Calculations on the $\mathrm{Bi_{Ge}}$ defect (site 1 of 2) in ordered Ge$_{0.75}$Si$_{0.25}$O$_2$ (space group C2/m, #12) (site fraction 1/9) with GGA-PBE (remark: doubtful) yield a total spin moment m$_s$ of the cell of 0.918 μB.
Calculations on ordered In$_{0.4}$Ga$_{0.6}$P (space group Cm, #8) with GGA-PBE yield an electron band mass of 0.07 m₀.
With r²SCAN, we obtain for LiBGeO$_4$(100) surface (space group I-4, #82) (11.4 Å thick film) (remark: doubtful: it includes the strain energy of another functional's geometry) a specific surface energy of 1.61 J/m2.
With GGA-PBE, we obtain for PtPdGe$_2$(100) surface (space group Pmn2$_1$, #31) (5.5 Å thick film) (remark: doubtful: it includes the strain energy of another functional's geometry) a specific surface energy of 1.24 J/m2.
With vdW-DF-cx, we obtain for AgW$_3$ (space group Fm-3m, #225) an electronic DOS in a window of about ±0.4 eV centered on the Fermi energy of 1.002 states/eV per atom and a Γ-point frequency of the computational cell's topmost phonon branch of 174.9 cm-1.
Calculations on a 2D sheet of ordered GeS$_{0.5}$Se$_{0.5}$ (space group P2$_1$/m, #11) (3 ML) with rev-vdW-DF2 yield a conduction band minimum below the vacuum level of 3.79 eV.
With GGA-PBEsol, we obtain for the $\mathrm{V_{Si}}$[0] defect (next to 4 Ni) in CoNi$_3$Si$_8$ (space group Cmmm, #65) (24-atom supercell) an electronic DOS in a window of about ±0.4 eV centered on the Fermi energy of 0.263 states/eV per atom.
With HSE06@PBE, we obtain for Tl$_3$AsSe$_3$(11-20) surface (space group R3m, #160) (4.9 Å thick film) a conduction band minimum below the vacuum level of 2.56 eV.
With LDA, we obtain for a 2D sheet of ZrPCl (space group P3m1, #156) (1 layer thick) a calculated minimum vertical band gap of 2.016 eV.
With LDA, we obtain for GeSb$_2$SeTe$_3$ (space group R3m, #160) a ΔH$_f$ of -0.16 eV/atom.
Calculations on In$_3$As$_2$Sb (space group Pm, #6) with GGA-PBE yield a calculated E$_{LUMO}$ − E$_{HOMO}$ of 0.000 eV.
Calculations on rocksalt LiBr(001) surface (8.3 Å thick film) with r²SCAN yield an average nearest-neighbor distance ⟨d$_{NN}$⟩ of 2.673 Å, a film thickness measured between the outermost atomic centers of 5.578 Å and a minimum interatomic distance of 2.601 Å.
With r²SCAN, we obtain for Ta$_3$WN$_4$(100) surface (space group Imm2, #44) (4.4 Å thick film) a work function φ of 4.23 eV.
Calculations on Cl substituting for Te (next to 3 Sc) in ScSbSeTe2 (space group R3m) (25% Cl) with optB88-vdW yield an electronic DOS in a window of about ±0.4 eV centered on the Fermi energy of 0.458 states/eV per atom.
When bulk Al2O3 (R-3c) is measured, the band gap is 9.0 eV. Calculations on theta-Al$_2$O$_3$(100) surface (5.8 Å thick film) with HSE06@PBE yield a calculated minimum vertical band gap of 6.018 eV.
Calculations on the (110) surface of SrCaSbI (space group P4/mmm) (9.9 Å film) with PBE+D3(BJ) yield a conduction band minimum below the vacuum level of 3.05 eV.
Calculations on B substituting for Si in GeSi2O6 (space group C2) (12.5% B) with HSE06@PBE yield a calculated largest eigenvalue gap in the neighborhood of the Fermi level of 5.331 eV, a calculated E$_{LUMO}$ − E$_{HOMO}$ of 0.804 eV, a total spin moment m$_s$ of the cell of 1 μB and a largest single-site spin moment (m$_{max}$) of 0.151 μB.
With PBE+D3(BJ), we obtain for WNbSe2Te2 (space group P3m1) an electronic DOS in a window of about ±0.4 eV centered on the Fermi energy of 0.470 states/eV per atom.
In the lab, Fe (Im-3m) shows an ordered moment of 2.18 μB (for Fe, net of 3d and 4s parts, neutron diffraction). Calculations on bcc Fe (space group Im-3m) with GGA-PBE yield an electronic DOS in a window of about ±0.4 eV centered on the Fermi energy of 0.934 states/eV per atom, a spin polarization around the Fermi energy of 30.85 % and a largest single-site spin moment (m$_{max}$) of 2.200 μB.
Calculations on the (110) surface of zinc-blende AlP (space group F-43m) (9.6 Å film) with GGA-PBE yield an E$_{vac}$ − E$_{VBM}$ of 5.70 eV.
Calculations on the $\mathrm{P_{Se}}$ defect in PtSSe (space group P2$_1$/m, #11) (12.5% P substitution) with GFN1-xTB (tight binding) (remark: doubtful: it relaxed to a cell whose proportions differ from the given one's by over 8%) yield an electronic DOS in a window of about ±0.4 eV centered on the Fermi energy of 0.207 states/eV per atom.
Calculations on SnCaZn$_2$Hf$_4$O$_{12}$ (space group Immm, #71) with SevenNet-l3i5 (machine-learned potential) yield a B$_0$ of 175 GPa.
Calculations on the $\mathrm{Pd_{Pt}}$ defect (site 1 of 3) in Pt$_3$Al (space group P4/mbm, #127) (site fraction 1/24) with LAK (remark: doubtful: it includes the strain energy of another functional's geometry) yield a substitution energy E$_{sub}$ of 0.23 eV.
With r²SCAN, we obtain for CoCuSn$_2$(11-20) surface (space group P-3m1, #164) (6.0 Å thick film) a work function φ of 4.45 eV.